Computed values

NiCoSi<sub>2</sub>As<sub>2</sub> (space group #160) by WC (remark: doubtful: it includes the strain energy of another functional's geometry) → formation energy -0.2 eV per atom
Cu<sub>3</sub>Ge (tricopper germanide) (space group #221) by WC → density of states within about 0.2 eV of the Fermi level 0.329 states/eV per atom, mean Fermi velocity 9.562 10⁵ m/s
Pd<sub>3</sub>Ta (space group #221) by WC → volume 15 Å³ per atom [experimental value: Pd3Ta (I4/mmm): volume = 15.01 Å³/atom (diffraction)]
YbBaPCl (space group #160) by MACE-MPA-0+D3(BJ) (machine-learned potential) → volume 29 Å³ per atom
ReBaO<sub>3</sub> (space group #194) by SevenNet-l3i5 (machine-learned potential) (remark: doubtful: it relaxed to a cell whose proportions differ from the given one's by over 8%) → elastic constant C11 132.4 GPa, elastic constant C12 72.62 GPa, elastic constant C13 5.16 GPa, elastic constant C33 282.8 GPa, elastic constant C44 -16.60 GPa
SnHfO<sub>4</sub> (space group #166) by GGA-PBEsol → density 9.232 g/cm³, mean distance to the nearest neighbour 2.175 Å, lattice constant a 3.523 Å, lattice constant c 18.13 Å, mean distance from the Sn site to its 8 nearest neighbours 2.198 Å
Ga<sub>2</sub>InSc<sub>3</sub>N<sub>6</sub> (space group #5) by HSE → computed band gap 2.8 eV
Zr<sub>2</sub>CO (space group #166), at 7.5 GPa by GGA-PBEsol → volume 12 Å³ per atom